DFT results

Calculations on Cu₃S₂ (101) (P4̄2₁m, no. 113) with r2SCAN yield an E_surf of 0.5 J/m².
Calculations on NaZr₂N₃ (I4/mmm, no. 139) with r2SCAN yield an E_compound − E_competing phases of 88 meV per atom.
With r2SCAN, we obtain for Ba₂LaSF₅ (102) (P4/nmm, no. 129) an ionization energy of 4.7 eV.
With RPBE, we obtain for Fe₈Ga (110) (I4/mmm, no. 139) an Ead of N using RPBE of -0.78 eV.
With r2SCAN, we obtain for Y3IrPd3 (R-3) an average volume per atom of 20 A^3/atom.
Calculations on Zn₂SnSiN₄ (010) (Pna2₁, no. 33) with r2SCAN+rVV10 yield an E_surf of 1.8 J/m².
With HSE06, we obtain for Ca₂WO₅ (P2₁/c, no. 14) a computed bandgap of 4.4 eV.
Calculations on Be2Ti3O8 (Cmce) with r2SCAN yield a K0 of 181 GPa.
Calculations on Rb₄Hf₂B₇N₇F₁₂ (P3, no. 143) with PBE0 yield a bandgap calculated with the PBE0 hybrid functional of 6.29 eV.
With r2SCAN, we obtain for PdAlF6 (P-1) a calculated density of 4.47 g/cm3, an E_compound − E_competing phases of 74 meV per atom and an atomization energy per atom of 4.22 eV/atom.
Calculations on half-Heusler LiCdP (331) (F4̄3m, no. 216) with r2SCAN+rVV10 yield an E_surf of 0.8 J/m².
Calculations on Ba₂(O₂)(OH)₂ (P2₁/c, no. 14) with DD-r2SCANH with spin-orbit coupling yield a computed bandgap of 6.4 eV.
Calculations on RhSnCl₅ (P2₁, no. 4) with r2SCAN yield a shear modulus of 4 GPa and an E-modulus of 10 GPa.
Calculations on SmAl₄C₃N (C2/m, no. 12) with revTPSS yield a calculated density of 4.63 g/cm3.
Calculations on calcite-type chromium(III) borate with HSE06 yield a computed minimum direct band gap of 4.61 eV.
With r2SCAN+rVV10, we obtain for K₂CdGeSe₄ (I4̄2m, no. 121) a formation enthalpy of -1.0 eV/atom.
Calculations on FeSi₆P₄ (P1, no. 1) with r2SCAN yield a K0 of 105 GPa.
Calculations on KCa2Mo2O8(OH)·H2O (Cm) with HSE06 yield a formation enthalpy of -2.1 eV/atom.
Calculations on trirutile magnesium antimonate with HSE06 yield a computed minimum direct band gap of 3.30 eV, a calculated density of 6.02 g/cm3 and an E_compound − E_competing phases of -141 meV per atom. In experiments on MgSb2O6 (P42/mnm), the optical gap is 4.3 eV (powder, optical) and the density is 5.7 g/cm³ (bystromite).
Calculations on ScRh₆SiAs₃ (P6̄m2, no. 187) with r2SCAN yield a shear modulus of 69 GPa and an E-modulus of 187 GPa.
With r2SCAN, we obtain for Mn₄CoCSb₄ (I4/m, no. 87) a computed bandgap of 0.0 eV.
Calculations on Na₂Hf₆Ga₃N₄ (0001) (P3m1, no. 156) with r2SCAN+rVV10 yield an E_surf of 0.4 J/m².
With r2SCAN, we obtain for ZrGa₂Ge (Amm2, no. 38) an average volume per atom of 18 A^3/atom.
Calculations on Cu₂HgO₄ (I4₁/a, no. 88) with r2SCAN yield an average volume per atom of 11 A^3/atom.
With r2SCAN+rVV10, we obtain for K₂Ga₇Sn (P4̄m2, no. 115) an elongation of the equilibrium crystal shape of 1.21, a particle flatness (Wulff model) of 1, a proportion of the equilibrium particle surface occupied by the dominant facet type of 44 %, a weighted surface energy of the Wulff shape of 0.68 J/m², a formation energy of a 5 nm nanoparticle of -0.071 eV/atom and a sphericity of the Wulff shape of 0.95.
With r2SCAN, we obtain for K₂BaP₄ (Cmcm, no. 63) (spin polarization neglected) a calculated density of 2.84 g/cm3, an atomization energy per atom of 3.09 eV/atom and an electronic DOS g(EF) of 0.646 per eV per atom.
With r2SCAN+rVV10, we obtain for Sc₁₅Hf₁₁N₂₇ (P3m1, no. 156) a net magnetic moment μ of 0.0 μB per atom.
Calculations on the (100) surface of ScAl3N4 (Amm2) with HSE06, as a correction to r2SCAN (remark: from the mean of two faces 2.0 eV apart) yield a depth of the HSE06 conduction band minimum below the vacuum level of 1.66 eV and a HSE06 ionization potential of the most stable surface of 5.81 eV.
Calculations on ScPt4Zn11 (P4/mmm) with PBEsol yield a formation enthalpy of -0.5 eV/atom.
Calculations on B-vanadia with r2SCAN+rVV10 yield a shear modulus of 71 GPa and an E-modulus of 182 GPa.
With r2SCAN, we obtain for ScNi₃ (101̄4) (R3̄m, no. 166) an E_surf of 2.2 J/m².
Calculations on Co₃Ni₄ZnGa₄ (Pmma, no. 51) with r2SCAN yield an average volume per atom of 12 A^3/atom.